Within GGA-PBEsol, Bi$_{2}$Br$_{3}$GaLa (P4/mmm) (remark: doubtful: the cell and its end members may not have kept one structure) is found to have an E$_{mix}$ (ref. La$_{3}$GaBr$_{3}$ and Bi$_{3}$GaBr$_{3}$, both Pm$\bar{3}$m) of 3.870 meV per atom.
$\mathrm{Ti_{Ta}}$ in Ta$_{2}$O$_{5}$ (tantala) (Pbam) (on 1 of 8 sublattice sites) was studied in GGA-PBEsol, where its a equals 5.823 Å, its b-axis length equals 12.00 Å, its c equals 3.622 Å, its ⟨d⟩ from the doped site to its 5 NNs equals 1.888 Å and its change in cell volume per atom equals 3.964 %.
When LuBO3 (R-3c) is measured, the volume is 11.31 Å³/atom (diffraction). β-lutetium borate was studied in SevenNet-l3i5 (machine-learned potential), where its volume equals 11.4 A^3/atom.
Within GGA-PBE, Ba$_{2}$H$_{3}$NO$_{6}$ (P$\bar{6}$2m) is found to have a formation energy of -1.55 eV/atom.
Neutral $\mathrm{v_{Se}}$ in Mo$_{2}$S$_{2}$SeTe (P3m1) (24-site supercell, all Δμ = 0 relative to the elemental phases) was studied in PET-OMat-S+D3(BJ) (machine-learned potential), where its defect formation energy equals 3.26 eV.
the Cu$_{3}$Ni(110) surface (Pmmm) (4.1-Å-thick slab) was studied in GGA-PBE, where its mean nearest-neighbor separation equals 2.472 Å, its film thickness (nucleus to nucleus) equals 2.111 Å and its shortest interatomic contact equals 2.372 Å.
AlInO$_{3}$ (R32) was studied in GGA-PBEsol, where its theoretical width of the largest electronic gap close to E$_{F}$ equals 2.198 eV and its theoretical HOMO-LUMO gap equals 2.198 eV.
Within MACE-MPA-0 (machine-learned potential), $\mathrm{Si_{As}}$ (next to 3 Ga and 1 In) in As$_{2}$Ga$_{2}$In$_{3}$Sb$_{3}$ (Cm) (on 1 of 6 sublattice sites) is found to have a substitution energy E$_{sub}$ of 0.81 eV.
Measurements on AlCu (C2/m) find a formation enthalpy of -9.8 kcal/mol (298 K). AlCu (P-6m2) was studied in DFT-LDA, where its formation energy equals -0.11 eV/atom.
Neutral $\mathrm{Cd_{Hg}}$ in Cd$_{3}$HgSe$_{4}$ (P$\bar{4}$3m) (32-site supercell, all Δμ = 0 relative to the elemental phases) was studied in PET-OMAD-S (machine-learned potential), where its defect formation energy equals -0.75 eV.
Within PBE+D3(BJ), neutral $\mathrm{Se_{S}}$ in Ga$_{4}$SSe$_{2}$Te (P3m1) (periodic cell with 32 atoms) is found to have a mean outward relaxation of the nearest neighbours around the defect of 0.050 Å and a largest host-atom relaxation distance of 0.050 Å.
The (11-20) surface of MgCdS2 (R-3m) (11.4 Å film) was studied in GGA-PBE, where its ionization potential equals 5.19 eV.
GaInSSe (P3m1) was studied in PBEsol+D3(BJ) (remark: doubtful: it includes the strain energy of another functional's geometry), where its formation energy equals -0.52 eV/atom.
Neutral $\mathrm{v_{W}}$ (site 2 of 2) in Ta$_{3}$W$_{4}$ (R3) (periodic cell with 35 atoms) was studied in r²SCAN+D3(BJ), where its N(E) within ~0.4 eV of E$_{F}$ equals 0.640 states/eV per atom.
Pb substituting for Ta in TaNbC2 (P3m1) (1 in 9) was studied in GGA-PBEsol, where its substitution energy E$_{sub}$ equals 4.25 eV.
The (001) surface of InI (Cmcm) (9.4 Å film) was studied in GGA-PBEsol, where its surface formation energy equals 0.19 J m⁻².
Cu$_{5}$Zn (P$\bar{3}$m1) was studied in GGA-PBEsol, where its volume equals 11.8 A^3/atom.
Experimentally, Cs2HgCl4 (Pnma) has a volume of 35.38 Å³/atom (diffraction). Cs2HgCl4 (P21) was studied in PET-OMat-S (machine-learned potential), where its volume equals 40.9 A^3/atom.
When CuO (tenorite, C2/c) is measured, the formation enthalpy is -157.3 kJ/mol, or -0.8152 eV/atom (298 K). Within WC, CuO (P42/mmc) (remark: doubtful: it includes the strain energy of another functional's geometry) is found to have a formation energy of -0.57 eV/atom.
Experiment gives bulk ZrO2 (monoclinic, P21/c) a band gap of 5.83 eV (direct). The (010) surface of monoclinic ZrO2 (P21/c) (7.9 Å film) was studied in HSE06@PBE, where its theoretical bandgap energy equals 3.58 eV.
Bi$_{2}$MnSe$_{2}$Te$_{2}$ (R$\bar{3}$m) was studied in PET-OMat-S+D3(BJ) (machine-learned potential) (remark: without LO-TO splitting), where its highest optical phonon frequency at Γ equals 162 cm⁻¹.
Within DFT-LDA, a 2D slab of HfSSe (P$\bar{3}$m1) (1L) (remark: doubtful) is found to have an ionization potential of 5.79 eV.
Within HSE06@PBE, BrCl$_{5}$Li$_{6}$ (P2/m) is found to have a theoretical width of the largest electronic gap close to E$_{F}$ of 6.852 eV and a theoretical HOMO-LUMO gap of 6.852 eV.
Ba$_{4}$O$_{12}$PbSnZr$_{2}$ (I4/mmm) was studied in vdW-DF-C09 (remark: doubtful: it includes the strain energy of another functional's geometry), where its formation energy equals -3.02 eV/atom.
Within r²SCAN, As$_{3}$BrI$_{2}$Nb$_{3}$ (Cm) (remark: doubtful: it includes the strain energy of another functional's geometry) is found to have a formation energy of -0.41 eV/atom.
$\mathrm{P_{S}}$ in Pb$_{2}$Rh$_{3}$S$_{2}$ (R$\bar{3}$m) (on 1 of 8 sublattice sites) was studied in r²SCAN, where its N(E) within ~0.4 eV of E$_{F}$ equals 0.447 states/eV per atom.
In experiments on GaSb (F-43m), the ionisation energy is 4.91 eV. Within GGA-PBEsol, the (10-10) surface of wurtzite GaSb (P63mc) (14.9 Å film) is found to have an ionization potential of 4.47 eV.
The (11-20) surface of Ga2AlP2As (P3m1) (5.9 Å film) was studied in GGA-PBE, where its mean nearest-neighbor separation equals 2.380 Å, its film thickness (nucleus to nucleus) equals 4.588 Å and its shortest interatomic contact equals 2.337 Å.
Within PET-MAD-S 1.6 (machine-learned potential), the AlB2-type yttrium disilicide(11$\bar{2}$0) surface (8.1-Å-thick slab) is found to have a surface formation energy of 0.71 J m⁻².
As$_{3}$Ga$_{4}$P (R3m) was studied in GGA-PBE, where its formation energy equals -0.36 eV/atom.
When FeB (Pnma) is measured, the formation enthalpy is -71.1 kJ/mol (298 K). FeB (iron monoboride) (Pnma) was studied in GGA-PBE (remark: doubtful: it includes the strain energy of another functional's geometry), where its formation energy equals -0.35 eV/atom.
In substituting for Zn in MgZnSe2 (R-3m) (1 in 7) was studied in r²SCAN, where its theoretical width of the largest electronic gap close to E$_{F}$ equals 0.687 eV and its theoretical HOMO-LUMO gap equals 0.000 eV.